Calculated properties

With the RPA on formation and cohesion (on PBEsol's orbitals), we obtain for orthorhombic CsAuO2 (Cmcm) a formation energy by the RPA of -0.83 eV per atom and a cohesive energy by the RPA of 3.00 eV per atom.
With the RPA on formation and cohesion (on PBEsol's orbitals), we obtain for rhombohedral cesium hexafluoroantimonate (R-3) a formation energy by the RPA of -2.64 eV per atom and a cohesive energy by the RPA of 3.50 eV per atom.
Calculations on trigonal Ni2In3 (P-3m1) with the RPA on formation and cohesion (on PBEsol's orbitals) (remark: from fcc In) yield a formation energy by the RPA of -0.22 eV per atom. Measurements on it find a formation enthalpy of -104 kJ/mol (at 298 K).
With the RPA on formation and cohesion (on PBEsol's orbitals), we obtain for cubic CaPtSi (P2_13) a formation energy by the RPA of -0.92 eV per atom.
Calculations on A15 Mo3Ge (Pm-3n) with the RPA on formation and cohesion (on PBEsol's orbitals) yield a formation energy by the RPA of -0.18 eV per atom and a cohesive energy by the RPA of 5.91 eV per atom. Experiment gives Mo3Ge (Pm-3n) a formation enthalpy of -21 kJ/mol.
With the RPA on formation and cohesion (on PBEsol's orbitals), we obtain for tetragonal LaIrGe (I4_1md) a formation energy by the RPA of -0.80 eV per atom.
With the RPA on formation and cohesion (on PBEsol's orbitals), we obtain for monoclinic LiInSi2O6 (C2/c) (remark: from fcc In) a formation energy by the RPA of -2.63 eV per atom.
With the RPA on formation and cohesion (on PBEsol's orbitals), we obtain for Y4C3 (I-43d) a formation energy by the RPA of -0.48 eV per atom and a cohesive energy by the RPA of 5.76 eV per atom.
With the RPA on formation and cohesion (on PBEsol's orbitals), we obtain for NaN3 (C2/m) a formation energy by the RPA of 0.04 eV per atom and a cohesive energy by the RPA of 3.83 eV per atom. As measured, NaN3 (R-3m) has a formation enthalpy of 21 kJ/mol.
With the RPA on formation and cohesion (on PBEsol's orbitals), we obtain for tetragonal ScGa (P4/mmm) a formation energy by the RPA of -0.59 eV per atom and a cohesive energy by the RPA of 3.73 eV per atom.
With the RPA on formation and cohesion (on PBEsol's orbitals), we obtain for tetragonal CaNiSi3 (I4mm) a formation energy by the RPA of -0.41 eV per atom.
Calculations on rhombohedral KAgF6 (R-3) with the RPA on formation and cohesion (on PBEsol's orbitals) yield a formation energy by the RPA of -1.28 eV per atom and a cohesive energy by the RPA of 2.16 eV per atom.
Calculations on hexagonal YPtAs (P6_3mc) with the RPA on formation and cohesion (on PBEsol's orbitals) (remark: from grey As) yield a formation energy by the RPA of -1.30 eV per atom.
Calculations on tetragonal lithium beryllium silicate (I-4) with the RPA on formation and cohesion (on PBEsol's orbitals) yield a formation energy by the RPA of -2.83 eV per atom and a cohesive energy by the RPA of 5.34 eV per atom.
With the RPA on formation and cohesion (on PBEsol's orbitals), we obtain for tetragonal Pd3Zn4 (I4/mmm) a formation energy by the RPA of -0.54 eV per atom and a cohesive energy by the RPA of 2.67 eV per atom.
With the RPA on formation and cohesion (on PBEsol's orbitals), we obtain for CsCl-type LaIn (Pm-3m) (remark: from fcc In) a formation energy by the RPA of -0.56 eV per atom.
With the RPA on formation and cohesion (on PBEsol's orbitals), we obtain for tetragonal KCdAs (P4/nmm) (remark: from grey As) a formation energy by the RPA of -0.50 eV per atom.
Calculations on half-Heusler YAuSn with the RPA on formation and cohesion (on PBEsol's orbitals) (remark: from white Sn) yield a formation energy by the RPA of -0.95 eV per atom.
With the RPA on formation and cohesion (on PBEsol's orbitals), we obtain for trigonal SrMg2N2 (P-3m1) a formation energy by the RPA of -0.84 eV per atom and a cohesive energy by the RPA of 3.61 eV per atom.
Calculations on hexagonal ZrNbB4 (P6/mmm) with the RPA on formation and cohesion (on PBEsol's orbitals) (remark: from hcp Zr) yield a formation energy by the RPA of -0.91 eV per atom.
With the RPA on formation and cohesion (on PBEsol's orbitals), we obtain for orthorhombic yttrium scandate (Pnma) a formation energy by the RPA of -3.83 eV per atom and a cohesive energy by the RPA of 6.81 eV per atom.
With the RPA on formation and cohesion (on PBEsol's orbitals), we obtain for Cs2SeF6 (Fm-3m) a formation energy by the RPA of -2.26 eV per atom and a cohesive energy by the RPA of 3.06 eV per atom.
Calculations on rock-salt scandium monosulfide with the RPA on formation and cohesion (on PBE's orbitals) yield a formation energy by the RPA of -2.04 eV per atom and a cohesive energy by the RPA of 5.22 eV per atom. Experimentally, it has a formation enthalpy of -413 kJ/mol, or -2.14 eV/atom (NaCl type, 298 K).
Calculations on MoPt2-type VNi2 with the RPA on formation and cohesion (on PBEsol's orbitals) yield a formation energy by the RPA of -0.22 eV per atom.
With the RPA on formation and cohesion (on PBEsol's orbitals), we obtain for L12 TiPt3 (Pm-3m) (remark: from hcp Ti) a formation energy by the RPA of -0.89 eV per atom.
With the RPA on formation and cohesion (on PBEsol's orbitals), we obtain for tetragonal BaSrBi (I4/mmm) a formation energy by the RPA of -0.95 eV per atom and a cohesive energy by the RPA of 2.87 eV per atom.
Calculations on tetragonal TiNi6Si (P4/mmm) with the RPA on formation and cohesion (on PBEsol's orbitals) (remark: from hcp Ti) yield a formation energy by the RPA of -0.40 eV per atom.
Calculations on orthorhombic Sr2ZnAs2 (Ibam) with the RPA on formation and cohesion (on PBEsol's orbitals) (remark: from grey As) yield a formation energy by the RPA of -1.08 eV per atom.
Calculations on cubic CaSn3 (Pm-3m) with the RPA on formation and cohesion (on PBEsol's orbitals) (remark: from white Sn) yield a formation energy by the RPA of -0.39 eV per atom. When CaSn3 (Pm-3m) is measured, the formation enthalpy is -43 kcal/mol (298 K).
Calculations on rhombohedral NaScSe2 (R-3m) with the RPA on formation and cohesion (on PBE's orbitals) yield a formation energy by the RPA of -1.81 eV per atom and a cohesive energy by the RPA of 4.14 eV per atom.
With the RPA on formation and cohesion (on PBEsol's orbitals), we obtain for L12 NbZn3 a formation energy by the RPA of -0.20 eV per atom.
With the RPA on formation and cohesion (on PBEsol's orbitals), we obtain for IrTe (P63/mmc) a formation energy by the RPA of 0.10 eV per atom.